1. zinc-blende AlP: r2SCAN+D4 hole mass (harmonic mean over directions) 0.368 m_e
2. γ-TiAl [P4/mmm]: EAM (force field) volume 17.4 Å³/atom
3. niccolite (NiAs): SCAN calculated band gap 0.00 eV; vs experiment: band gap = 0 eV (niccolite, metallic, no gap)
4. intermetallic Sr3LaBi2 [Immm]: r²SCAN density of states within about 0.4 eV of the Fermi level 0.746 states/eV per atom, energy of mixing from Sr2Bi and La2Bi in the I4/mmm structure 52.58 meV/atom
5. perovskite KMgF3 [Pm-3m]: DFT-LDA bulk modulus 89 GPa; vs experiment: bulk modulus = 75 GPa (cubic perovskite, adiabatic)
6. rhombohedral Sb [R-3m]: DFT-LDA (remark: doubtful) density of states within about 0.4 eV of the Fermi level 0.181 states/eV per atom
7. ordered MoAs0.5P0.5 [P-6m2]: r²SCAN density of states within about 0.2 eV of the Fermi level 0.414 states/eV per atom, mean Fermi velocity 5.866 10⁵ m/s, shear modulus (Hill average) 130.1 GPa, Young's modulus (Hill average) 324.0 GPa, elastic constant C11 325.8 GPa, elastic constant C12 116.3 GPa
8. w-BN [P63mc], +2.25% shear strain between [11-20] and [0001]: SCAN mean electron effective mass 0.41 m_e
9. SiC [P-6m2]: DFT-LDA density of states within about 0.2 eV of the Fermi level 0.283 states/eV per atom, mean Fermi velocity 10.80 10⁵ m/s, energy relative to the zinc blende structure 1272 meV/atom
10. B2 MgPd, -1% equibiaxial strain in (001): r²SCAN density of states within about 0.2 eV of the Fermi level 0.389 states/eV per atom, Drude plasma energy (mean over directions) 7.502 eV, Drude plasma energy (in the basal plane) 7.210 eV, Drude plasma energy (along c) 8.056 eV, resistivity times mean free path, ρλ (mean over directions) 8.546 10⁻¹⁶ Ω m², resistivity times mean free path, ρλ (in the basal plane) 8.623 10⁻¹⁶ Ω m²
11. AuCu3-type LaPd3, -2.4% equibiaxial strain in (001): GGA-PBE density of states within about 0.2 eV of the Fermi level 0.253 states/eV per atom, mean Fermi velocity 7.169 10⁵ m/s
12. CoAl3 [P4/mmm]: DFT-LDA calculated band gap 0.00 eV
13. LiAl3 [Pm-3m], on the lattice of RhAl3: GGA-PBE calculated band gap 0.00 eV
14. L1₁-ordered PtCu, +1% equibiaxial strain in (0001): GGA-PBE mean Fermi velocity 6.924 10⁵ m/s, energy relative to the unstrained cell 2.433 meV/atom
15. fluorite-type CoSi2: AM05 density of states within about 0.2 eV of the Fermi level 0.337 states/eV per atom, mean Fermi velocity 7.559 10⁵ m/s, Drude plasma energy (mean over directions) 6.477 eV, resistivity times mean free path, ρλ (mean over directions) 9.188 10⁻¹⁶ Ω m²; vs experiment: plasma energy = 5.8 eV (optical)
16. Heusler LuPd2In [Fm-3m]: DFT-LDA volume 17.5 Å³/atom
17. YCu [Pm-3m]: GGA-PBEsol density of states within about 0.2 eV of the Fermi level 0.567 states/eV per atom, mean Fermi velocity 5.987 10⁵ m/s, shear modulus (Hill average) 38.14 GPa, Young's modulus (Hill average) 98.43 GPa, elastic constant C11 125.3 GPa, elastic constant C12 54.70 GPa; vs experiment: C11 = 113.4 GPa (300 K, experiment quoted from Morris et al. 2004), C12 = 47.7 GPa
18. HfTa2C3 [I4/mmm]: SevenNet-l3i5 (machine-learned potential) bulk modulus 286 GPa
19. scandium tantalum oxide (ScTaO4) [I-4m2]: MACE-MPA-0 (machine-learned potential) lowest optical phonon at the zone centre (negative if imaginary) 93.33 cm⁻¹
20. intermetallic Al2NbRu3 [P4/mmm]: GGA-PBEsol density of states within about 0.2 eV of the Fermi level 0.404 states/eV per atom, shear modulus (Hill average) 114.9 GPa, Young's modulus (Hill average) 295.5 GPa, elastic constant C11 403.4 GPa, elastic constant C12 135.2 GPa, elastic constant C13 149.2 GPa
21. InAl2P2Sb [P3m1]: GGA-PBEsol volume 24.5 Å³/atom
22. intermetallic Au2CuIn [P3m1]: GGA-PBE (remark: doubtful) density of states within about 0.2 eV of the Fermi level 0.248 states/eV per atom
23. ordered Sn0.25Si0.75 [P-4m2], +0.75% equibiaxial strain in (001): GGA-PBE volume 24.1 Å³/atom
24. Cs2ClF [P4/mmm]: HSE06@PBE calculated band gap 6.37 eV
25. indium telluride (InTe) [Fm-3m], at 6 gigapascals: PET-OMAD-S (machine-learned potential) (remark: without LO-TO splitting) highest zone-center phonon frequency 119 cm-1
26. rock-salt CaSe, -2% equibiaxial strain in (001): AM05 hole mass (harmonic mean over directions) 0.374 m_e
27. ordered CdTe0.5S0.5 [P-4m2]: GGA-PBEsol calculated band gap 0.43 eV
28. ordered In0.5Al0.5Sb [P-4m2], same cell size and shape as GaAlSb2: HSE calculated band gap 1.26 eV
29. GaB2As2Sb [I-4m2]: PET-OMat-S (machine-learned potential) bulk modulus 88 GPa
30. ordered AlAs0.25P0.75 [P-43m]: GGA-PBEsol density 2.719 g/cm³, mean distance to the nearest neighbour 2.385 Å, lattice constant a 5.522 Å, mean distance from P to its 4 nearest neighbours 2.378 Å, mean distance from As to its 4 nearest neighbours 2.433 Å
31. cubic ReO3 [Pm-3m], -2.25% uniaxial strain along [110]: RPBE (remark: doubtful) density of states within about 0.2 eV of the Fermi level 0.235 states/eV per atom
32. WGeTa [I4mm]: GGA-PBEsol elastic constant C13 163.0 GPa, elastic constant C33 400.5 GPa, elastic constant C44 59.93 GPa, Drude plasma energy (mean over directions) 5.978 eV, Drude plasma energy (in the basal plane) 5.241 eV, Drude plasma energy (along c) 7.231 eV